Computed values

magnesium monosulfide in F$\bar{4}$3m, no. 216 by GGA-PBEsol → polycrystalline shear wave velocity 2.971 km/s, Debye characteristic temperature from elastic data 352.5 K
monoclinic Y2O3 in C2/m by GGA-PBE → polycrystalline shear wave velocity 3.426 km/s, Debye characteristic temperature from elastic data 473.5 K; vs expt.: Y2O3 (Ia-3): transverse speed of sound 3.67 km/s (polycrystal, 99.99% dense, ultrasonic pulse-echo); Y2O3 (cubic, Ia-3): Debye temperature 465 K (single crystal)
BC8 elemental silicon by LDA → polycrystalline shear wave velocity 4.923 km/s, Debye characteristic temperature from elastic data 621.7 K; vs expt.: Debye temperature 517 K (polycrystal, calorimetric, low-temperature heat capacity); Si (Fd-3m): transverse speed of sound 5.84 km/s
ordered Si$_{0.5}$Ge$_{0.5}$ in C2/m, no. 12 by GGA-PBEsol → polycrystalline shear wave velocity 3.792 km/s, Debye characteristic temperature from elastic data 450.6 K
NaCl-type stannous selenide by GGA-PBEsol → polycrystalline shear wave velocity 2.285 km/s, Debye characteristic temperature from elastic data 254.6 K; vs expt.: SnSe (Pnma): transverse speed of sound 1250 m/s, or 1.25 km/s (ultrasonic pulse echo); SnSe (orthorhombic, Pnma): Debye temperature 210 K (80 K)
NiAs-type titanium monoarsenide in P6$_3$/mmc, no. 194, started as NiAs type by GGA-PBE → polycrystalline shear wave velocity 3.342 km/s, Debye characteristic temperature from elastic data 424.0 K
calcium metaniobate in Fm$\bar{3}$m, no. 225 by GGA-PBE → polycrystalline shear wave velocity 4.801 km/s, Debye characteristic temperature from elastic data 665.0 K
BC8 carbon by Tersoff (force field) → polycrystalline shear wave velocity 10.39 km/s, Debye characteristic temperature from elastic data 1929 K; vs expt.: C (diamond, Fd-3m): transverse speed of sound 12.8 km/s, Debye temperature 1860 K (approximate)
ordered AlAs$_{0.75}$Sb$_{0.25}$ in R3m, no. 160 by GGA-PBEsol → polycrystalline shear wave velocity 3.053 km/s, Debye characteristic temperature from elastic data 348.5 K
B1 magnesium monoxide by GGA-PBE → polycrystalline shear wave velocity 5.824 km/s, Debye characteristic temperature from elastic data 899.0 K; vs expt.: transverse speed of sound 6.03 km/s (295 K, Voigt-Reuss-Hill average of measured elastic constants), Debye temperature 936 K (298 K, from elastic constants)
ordered AlP$_{0.25}$Sb$_{0.75}$ in Pmm2, no. 25 by GGA-PBEsol → polycrystalline shear wave velocity 2.858 km/s, Debye characteristic temperature from elastic data 316.4 K
Ba$_2$BiTaO$_6$ in C2/m, no. 12 by GGA-PBE → polycrystalline shear wave velocity 2.420 km/s, Debye characteristic temperature from elastic data 319.9 K
ordered Ga$_{0.5}$Al$_{0.5}$P$_{0.5}$Sb$_{0.5}$ in Pmm2, no. 25 by GGA-PBEsol → polycrystalline shear wave velocity 2.954 km/s, Debye characteristic temperature from elastic data 337.5 K
cubic BaCl2 in Fm-3m by PBE+D3(BJ) → polycrystalline shear wave velocity 1.858 km/s, Debye characteristic temperature from elastic data 194.9 K
B$_3$PAsSb in P3m1, no. 156 by GGA-PBE → polycrystalline shear wave velocity 4.806 km/s, Debye characteristic temperature from elastic data 640.7 K
ordered Ga$_{0.5}$Al$_{0.5}$P in Pmn2$_1$, no. 31 by r2SCAN+D4 → polycrystalline shear wave velocity 4.098 km/s, Debye characteristic temperature from elastic data 497.3 K
SnSi$_5$Ge$_6$ in Pmm2, no. 25 by GFN1-xTB (tight binding) → polycrystalline shear wave velocity 2.986 km/s, Debye characteristic temperature from elastic data 345.0 K
α-aluminium by GGA-PBE → polycrystalline shear wave velocity 3.648 km/s, Debye characteristic temperature from elastic data 479.0 K; vs expt.: transverse speed of sound 3.1 km/s (torsion wave in bar), Debye temperature 390 K (fcc, calorimetric)
TaWTiN$_3$ in P$\bar{6}$2c, no. 190 by MACE-MPA-0 (machine-learned potential) → polycrystalline shear wave velocity 2.560 km/s, Debye characteristic temperature from elastic data 393.6 K
MoRu$_2$Co in P4/mmm, no. 123, on the lattice of NbRu2Co by GGA-PBE → polycrystalline shear wave velocity 3.634 km/s, Debye characteristic temperature from elastic data 500.3 K
Hf2RuNi in Immm by PET-OMat-S (machine-learned potential) → polycrystalline shear wave velocity 2.029 km/s, Debye characteristic temperature from elastic data 266.4 K
B$_3$N$_2$P in Cm, no. 8 by GFN1-xTB (tight binding) → polycrystalline shear wave velocity 5.976 km/s, Debye characteristic temperature from elastic data 931.4 K
ordered Sn$_{0.25}$Si$_{0.75}$O$_2$ in P2/m, no. 10 by r²SCAN → polycrystalline shear wave velocity 5.779 km/s, Debye characteristic temperature from elastic data 925.1 K
cubic indium mononitride by GGA-PBEsol → polycrystalline shear wave velocity 2.759 km/s, Debye characteristic temperature from elastic data 370.0 K; vs expt.: InN (P63mc): Debye temperature 660 K (298 K)